Calculated properties

## AlGaIn₂As₄ [Pm], under biaxial strain of +1.5% in the (100) plane
hybrid DFT (HSE06) results
computed energy band gap: 0.58 eV

## SnHfSe$_{2}$S$_{2}$, sheet, -0.8% uniaxial strain in its plane, at right angles to a shortest lattice vector
TPSS results
computed energy band gap: 0.00 eV

## Al4NPAs2 [R3m], on the lattice of Ga4NPAs2
DFT-PBEsol results
computed energy band gap: 0.00 eV

## NiCo$_{3}$Si$_{8}$ [C2/m]
WC results
computed energy band gap: 0.00 eV

## WMoS$_{4}$ [P$\bar{6}$m2], +1% biaxial strain in the (0001) plane
DFT-PBEsol results
computed energy band gap: 0.75 eV
expt.: unstrained WMoS4 (alloy, P63/mmc): band gap 1.4 eV (photoluminescence at ambient conditions)

## AlIn$_{2}$Sc$_{2}$BN$_{6}$ [Cm]
hybrid DFT (HSE06) results
computed energy band gap: 2.40 eV

## Ruddlesden–Popper Sr3V2O7 [I4/mmm], +1% uniaxial strain along [001]
rSCAN results
computed energy band gap: 0.00 eV

## SnSiGe$_{2}$ [I$\bar{4}$2d], -1% biaxial strain in the (001) plane
DFT-PBE results
computed energy band gap: 0.15 eV

## Ge$_{5}$Sn$_{3}$ [P3m1]
PBE0 results
remark: doubtful: the step to a band edge, which was taken from another method's bands, may not hold here
computed energy band gap: 0.34 eV

## InAgAu$_{3}$ [P3m1], -2% biaxial strain in the (0001) plane
PBE+D3 results
computed energy band gap: 0.00 eV

## FeLiN [P6$_{3}$mc], +0.75% uniaxial strain along [0001]
rSCAN results
computed energy band gap: 0.25 eV

## GaCl$_{3}$, sheet
HSEsol results
computed energy band gap: 5.46 eV